Calculated properties

[PBEsol on HSE06 bands with spin–orbit coupling] wurtzite BAs (P63mc, No. 186), ε_[0001] = -3%, uniaxial: isotropic average of the electron mobility at room temperature = 635.9 cm²/Vs, electron mobility parallel to the applied stress at room temperature = 213.4 cm²/Vs, μn (⊥ stress, avg., 300 K) = 847.1 cm²/Vs
[HSE06+D3] ZrSSe (P63mc, No. 186): theoretical lowest direct bandgap = 2.048 eV, relative total energy (P3m1 phase taken as zero) = 2.46 meV per atom
[LDA+U] Mg2SnGeO6 (C2/m, No. 12) (remark: doubtful): reciprocal of the direction-averaged inverse hole effective mass = 1.980 m₀
[PET-MAD-S 1.6 (machine-learned potential)] HfZr4Ag (P4/mmm, No. 123): B0 = 82 GPa
[PBEsol] NbCoGa2 (P4/mmm, No. 123), ε_[100] = -1%, uniaxial: theoretical energy band gap = 0.0 eV
[PBEsol+D3] Cs3F2Br (P-3m1, No. 164), ε_biax = -4.5% in the (10-10) plane: strain energy per atom = 12.40 meV per atom, average in-plane normal stress (+ tensile, − compressive) = -1.479 GPa
[PBEsol] HfPd2Al (P63/mmc, No. 194) (remark: without LO-TO splitting): highest phonon wavenumber at q = 0 (without LO–TO splitting) = 327 1/cm
[HSE06] Ag2B2SeS3 (P1, No. 1) (remark: doubtful: it relaxed to a cell whose proportions differ from the given one's by over 8%): cell volume per atom = 22 Å³/atom
[PBEsol] SrMoIr (P4/nmm, No. 129): resistivity ρ at 300 K = 30 micro-ohm cm
[SOGGA] LaMnSi2 (Cmcm, No. 63): ΔHf = -0.7 eV atom⁻¹
[PBEsol] RbCrSe2 (I-4m2, No. 119): B0 = 31 GPa
[PET-MAD-S 1.6 (machine-learned potential)] YSc6InN8 (Cmmm, No. 65): Voigt–Reuss–Hill shear modulus = 139.3 GPa, E_VRH = 334.2 GPa, VRH Poisson's ratio = 0.199, polycrystalline longitudinal sound velocity = 8.529 km s⁻¹, transverse wave speed cT in a polycrystalline solid = 5.227 km s⁻¹, Debye temperature (elastic) = 752.1 K
[PET-OMat-S (machine-learned potential)] BaSrWMoO8 (I-4, No. 82): B0 = 58 GPa
[PET-MAD-S 1.6+D3(BJ) (machine-learned potential)] RbTaF6 (Fm-3m, No. 225), +3% axial strain along [111] at fixed cross-section: strain energy per atom = 1.880 meV per atom, uniaxial stress σ (positive in tension) = 0.757 GPa
[PBEsol] VMo3 (P4/mmm, No. 123): resistivity ρ at 300 K = 5 micro-ohm cm
[PBEsol] CuBi2VO6 (C2/m), on the lattice of CuBi2MnO6: net magnetic moment μ = 0.0 μB per atom
[PBEsol] Sc2MgO4 (R3m): cell volume per atom = 12 Å³/atom
[r2SCAN] MnP-type PtGe (Pnma, No. 62), ε_biax = -1.5% in the (100) plane: cell volume per atom = 16 Å³/atom [measured: unstrained PtGe (Pnma): volume = 16.14 Å³/atom (diffraction)]
[PBEsol] InGaAl2Sb4 (Cm, No. 8): conduction-band effective mass = 0.04 m₀
[LAK] Ba2Mg4P2SbAs (I4mm) (remark: doubtful: it includes the strain energy of another functional's geometry): ΔHf = -0.9 eV atom⁻¹
[r2SCAN] RbK5P2 (P3m1): conduction-band effective mass = 0.18 m₀
[PBEsol] BaFeSeO6 (P312, No. 149), constrained to the BaFeTeO6 lattice: lowest optical phonon frequency at Γ (imaginary shown as negative) = 79.89 1/cm
[r2SCAN] TiSi4C5 (I-4m2, No. 119) (remark: without LO-TO splitting): highest phonon wavenumber at q = 0 (without LO–TO splitting) = 899 1/cm
[r2SCAN] TiNb2Cr (P4/mmm, No. 123), constrained to the TiV2Cr lattice: average nearest-neighbor distance ⟨dNN⟩ = 2.580 Å, mean Nb-site bond distance (CN = 13) = 2.740 Å